{"formula": "MgPtIn(100) surface", "sg": "No. 107", "case": "15.6 Å thick film", "xc": "DFT (PBEsol)", "E_vac − E_F [eV]": 3.97}
{"formula": "ZnGeSbAs", "sg": "No. 24", "xc": "vdW-DF3-opt2", "ΔE_mix vs. I-42d ZnGeAs₂ and I-42d ZnGeSb₂ [meV atom⁻¹]": 25.02}
{"formula": "Pd₃Ag₂Sn", "sg": "No. 10", "xc": "HSE06 hybrid DFT", "remark": "doubtful: it includes the strain energy of another functional's geometry", "ΔE_f [eV/atom]": -0.42}
{"formula": "Cu₂ZnO₄", "sg": "No. 227", "xc": "DFT-LDA", "density of states within about 0.4 eV of the Fermi energy [states/eV per atom]": 0.749, "spin polarization near E_F [%]": 3.30, "largest atomic spin magnetic moment [Bohr magnetons]": 0.569}
{"formula": "KCoCl₃(10-10) surface", "sg": "No. 194", "case": "11.8 Å thick film", "xc": "HSE06 hybrid DFT", "conduction band minimum below the vacuum level [eV]": 2.62}
{"formula": "full-Heusler Ba₂AuSb(110) surface", "case": "5.7 Å thick film", "xc": "DFT (PBEsol)", "calculated bandgap [eV]": 0.29}
{"formula": "SrAs₂F₈", "sg": "No. 12", "xc": "SevenNet-l3i5+D3(BJ) (machine-learned potential)", "volume per atom [Å³/atom]": 14.7}
{"formula": "BeAg₂SiS₄", "sg": "No. 82", "case": "Sb at the Si position (Sb_Si), site fraction 1/5", "xc": "HISS", "calculated occupied-unoccupied gap [eV]": 0.958, "total spin moment per cell [Bohr magnetons]": 1, "largest atomic spin magnetic moment [Bohr magnetons]": 0.140}
{"formula": "Pd₂Ni₆N(111) surface", "sg": "No. 225", "case": "12.7 Å thick film", "xc": "BLYP", "remark": "doubtful: it includes the strain energy of another functional's geometry", "γ_surf [J/m2]": 1.33}
{"formula": "dinickel silicide", "sg": "No. 139", "xc": "r2SCAN meta-GGA", "volume per atom [Å³/atom]": 12.1, "measured": "Ni2Si (P63/mmc): volume 10.22 Å³/atom (diffraction)"}
{"formula": "HfVO₄(001) surface", "sg": "No. 14", "case": "4.9 Å thick film", "xc": "HSE06 hybrid DFT", "conduction band minimum below the vacuum level [eV]": 4.52}
{"formula": "manganese(II) hexafluorotitanate", "sg": "No. 148", "case": "neutral F vacancy defect (Vac_F), supercell of 32 atoms", "xc": "DD-r2SCANH", "remark": "doubtful", "calculated max. energy gap near E_F [eV]": 2.568}